Q: What does r2SCAN give for WGe2 in Pnma?
A: The interband ε2 at 3 eV is 19 and the interband ε2 at 5 eV is 24.

Task: estimate the r2SCAN result for Nb2PdPt in Cmmm.
Answer: real part of the dielectric function at 633 nm -12 and imaginary part of the dielectric function at 633 nm 29

Task: estimate the r2SCAN result for Ba2Rh2Si in C2/c.
Answer: (ρλ)_max (worst transport axis) 43.6 ×10⁻¹⁶ Ω m²

Q: What does r2SCAN give for Co8Pd in I4/mmm?
A: The net magnetization is 1.70 μB per atom.

Task: estimate the r2SCAN+U result for Ag3NiF6 in P21/c.
Answer: shear modulus of elasticity 15.3 GPa, E-modulus 43.0 GPa, lateral contraction ratio ν 0.41, ρ_calc 6.16 g/cm³, B 75.9 GPa and Ranganathan–Ostoja-Starzewski anisotropy index 1.5

Task: estimate the r2SCAN+U+rVV10 result for K2VBr2Cl4 in I4/m.
Answer: main component Vzz of the EFG tensor at K 0.183 ×10²¹ V/m², EFG asymmetry parameter η at the K site 0.17, abs(CQ) for K 0.267 MHz, K NQR frequency ν_NQR (highest line) 0.134 MHz, main component Vzz of the EFG tensor at V 8.12 ×10²¹ V/m² and EFG asymmetry parameter η at the V site 0.57

Task: estimate the r2SCAN+U result for K5PuF9 in Cmc21.
Answer: distance to the convex hull 0.0 meV atom⁻¹ and ρ_calc 3.95 g/cm³

Task: estimate the r2SCAN+rVV10 result for Sr4GeTe5 in I4.
Answer: V/N 35.5 Å^3/atom

Q: What does r2SCAN give for YPd4Sn12 in Im-3?
A: The K0 is 80 GPa.

Q: What does r2SCAN+rVV10 give for RbLi2PuBr6 in R3?
A: The m*_DOS (electrons) is 12 m₀, the 300 K effective density of conduction-band states NC is 1.1e+21 cm⁻³, the separation between the lowest conduction band and the next one of the same spin is 0.05 eV, the energy distance to the bottom of the conduction band of opposite spin is 1.68 eV, the hole DOS mass mdh is 23 m₀ and the NV (300 K) is 2.7e+21 cm⁻³.

Task: estimate the r2SCAN+rVV10 shifted to the HSE06 gap result for FrCu2Cl6 in C2/m.
Answer: static index of refraction (electronic only) 2.91, high-frequency dielectric constant 8.46, real part of the complex refractive index at 589 nm 1.99, zero-frequency electronic birefringence Δn(0) 2.064, Δn at 589 nm 0.540 and direct absorption edge (α = 1 μm⁻¹) 0.66 eV

Q: What does r2SCAN+rVV10 give for KHF in C2/m?
A: The valence-band separation Ev1 − Ev2 is 0.00 eV.

Task: estimate the r2SCAN shifted to the HSE06 gap result for AcNpO4(OH)2 in P-1.
Answer: direct absorption edge (α = 1 μm⁻¹) 3.42 eV, computed absorption onset relative to the band gap 0.21 eV, direct absorption edge (α = 10 μm⁻¹) 4.33 eV, direct optical absorption coefficient α at λ = 589 nm 0.00 per μm and theoretical maximum power conversion efficiency of a 0.5 μm thick solar cell from direct absorption 1.3 %

Task: estimate the r2SCAN result for GaBF4 in Pnma.
Answer: dNN(B–F) 1.39 Å and dNN(Ga–F) 2.52 Å

Task: estimate the r2SCAN+rVV10 result for Ba5Au2N2 in C2/m.
Answer: DOS at the Fermi level 0.28 per eV per atom

Q: What does HSE06 give for Cs2TiCl6 in Fm-3m?
A: The computed direct gap Eg^dir is 3.59 eV and the computed band gap with SOC is 3.55 eV.
In experiments on Cs2TiCl6 (Fm-3m), the optical gap is 2.54 eV (film, optical absorption onset).

Task: estimate the r2SCAN result for Mg5NiPd2In2 in P4/mbm.
Answer: per-atom electron population of the occupied Ni(3d) states 9.2, normalized first moment of the occupied Ni 3d projected density of states about EF -1.59 eV, per-atom electron population of the occupied Pd(4d) states 9.6, normalized first moment of the occupied Pd 4d projected density of states about EF -3.33 eV, per-atom electron population of the occupied In(5s) states 1.5 and normalized first moment of the occupied In 5s projected density of states about EF -5.30 eV

Task: estimate the r2SCAN result for YbNiAl in P-62m.
Answer: computed band gap with SOC 0.00 eV

Q: What does r2SCAN give for Y2PdAl in P4/mmm?
A: The DOS at the Fermi level is 0.49 per eV per atom.

Q: What does r2SCAN give for La3Co4Zn2 in C2/m?
A: The per-atom electron population of the occupied La(5d) states is 2.5, the normalized first moment of the occupied La 5d projected density of states about EF is -2.00 eV, the per-atom electron population of the occupied La(4f) states is 0.2, the normalized first moment of the occupied La 4f projected density of states about EF is -1.49 eV, the per-atom electron population of the occupied Co(3d) states is 7.8 and the normalized first moment of the occupied Co 3d projected density of states about EF is -2.17 eV.

Task: estimate the r2SCAN result for Pd5AlGe in P4/mmm.
Answer: elastic stiffness constant C11 231 GPa, elastic stiffness constant C12 137 GPa, elastic stiffness constant C13 144 GPa, elastic stiffness constant C33 227 GPa, elastic stiffness constant C44 80.4 GPa and elastic stiffness constant C66 81.9 GPa

Task: estimate the r2SCAN result for La2RhZn in P2/m.
Answer: ħω_p 3.74 eV, Fermi velocity vF (rms) 4.59 ×10⁵ m/s, product of electrical resistivity ρ and carrier mean free path λ 17.0 ×10⁻¹⁶ Ω m², ħω_p,min 3.21 eV, maximum Drude plasma frequency 4.08 eV and ρλ product along the best axis 14.5 ×10⁻¹⁶ Ω m²

Task: estimate the HSE06 result for 14H-SiC in P3m1.
Answer: computed direct gap Eg^dir 3.90 eV and computed band gap with SOC 2.69 eV
When SiC (4H, P63mc) is measured, the band gap is 3.23 eV (approximate). When SiC (cubic, F-43m) is measured, the smallest direct gap is 6.0 eV (300 K).

Task: estimate the r2SCAN result for Rb2KYF6 in P21/c.
Answer: valence-band separation Ev1 − Ev2 0.00 eV

Q: What does r2SCAN give for Rh2PtSn4 in C2/m?
A: The interband ε2 at 0.5 eV is 35, the interband ε2 at 0.75 eV is 32, the interband ε2 at 1 eV is 29, the interband ε2 at 1.25 eV is 31, the interband ε2 at 1.5 eV is 25 and the interband ε2 at 2 eV is 20.

Task: estimate the r2SCAN result for tetragonal tungsten bronze NaBa2Nb5O15 in P4bm.
Answer: main component Vzz of the EFG tensor at Na 0.32 ×10²¹ V/m², EFG asymmetry parameter η at the Na site 0.00, abs(CQ) for Na 0.801 MHz, Na NQR frequency ν_NQR (highest line) 0.401 MHz, main component Vzz of the EFG tensor at Ba 8.85 ×10²¹ V/m² and EFG asymmetry parameter η at the Ba site 0.62

Task: estimate the r2SCAN+rVV10 result for 3R-ZrCl2 in R3m.
Answer: electron band mass 0.86 m₀

Q: What does r2SCAN give for Mg2Pt3In2 in R-3m?
A: The N_5d(EF) of Pt in states/(eV·Pt atom) is 0.15, the N_5s(EF) of In in states/(eV·In atom) is 0.049 and the N_5p(EF) of In in states/(eV·In atom) is 0.32.

Q: What does r2SCAN give for ScIrGe in Pnma?
A: The shear modulus of elasticity is 77.8 GPa, the E-modulus is 202 GPa, the lateral contraction ratio ν is 0.30, the ρ_calc is 10.3 g/cm³, the B is 163 GPa and the Ranganathan–Ostoja-Starzewski anisotropy index is 0.26.

Q: What does r2SCAN give for V2NiPd3 in Pmm2?
A: The shear modulus of elasticity is 77.8 GPa, the E-modulus is 204 GPa, the lateral contraction ratio ν is 0.31, the ρ_calc is 9.73 g/cm³, the B is 181 GPa and the Ranganathan–Ostoja-Starzewski anisotropy index is 1.3.

Q: What does r2SCAN+rVV10 give for PrSmNBr3 in C2/m?
A: The main component Vzz of the EFG tensor at N is 1.92 ×10²¹ V/m², the EFG asymmetry parameter η at the N site is 0.16, the abs(CQ) for N is 0.948 MHz and the N NQR frequency ν_NQR (highest line) is 0.749 MHz.

Task: estimate the r2SCAN result for Rb3Cd2F7 in I4/mmm.
Answer: hole effective mass in the ab plane 1.3 m₀